Calculated properties

According to r²SCAN, La2ZnSnO6 (space group P21/c) has a volume of 13 A^3/atom.
According to PBEsol, SrMg2Al2 (space group I4/mmm) has a volume of 25 A^3/atom.
According to r2SCAN+rVV10, Cs6Na2Pb (space group Fm-3m) has a volume of 82 A^3/atom.
At the r²SCAN level, Pd5SnP (space group P4/mmm) shows a volume of 16 A^3/atom.
At the r2SCAN+rVV10 level, CsTaB6O12 (space group P-31c) shows a volume of 12 A^3/atom.
According to r²SCAN, LiHf3N4 (space group R-3m) has a volume of 12 A^3/atom.
According to r²SCAN, CaPa2N4 (space group P2/m) has a volume of 18 A^3/atom.
At the r²SCAN level, BaIn2Mo2O8 (space group R-3m) shows a volume of 20 A^3/atom.
At the r2SCANh level, SrGeS2 (space group P21/c) shows a volume of 25 A^3/atom.
According to r²SCAN, Cd3(BO3)As (space group R3c) has a volume of 15 A^3/atom.
When FeB (Pnma) is measured, the volume is 8.23 Å³/atom (300 K, diffraction). At the r²SCAN level, iron monoboride (FeB) (space group P-6m2) shows a volume of 8 A^3/atom.
At the r²SCAN level, YRh2Zn3 (space group Pma2) shows a volume of 17 A^3/atom.
At the r2SCAN+rVV10 level, SrMn2Sb2 (space group P-3m1) shows a volume of 28 A^3/atom.
In the lab, RbCuO2 (Cmcm) shows a volume of 19.50 Å³/atom (diffraction). According to r2SCAN+rVV10, RbCuO2 (space group Cmcm) has a volume of 19 A^3/atom.
According to r2SCAN+rVV10, lanthanum monochloride (LaCl) (space group R-3m) has a volume of 33 A^3/atom.
At the r2SCAN+rVV10 level, TiBeB (space group P-6m2) shows a volume of 10 A^3/atom.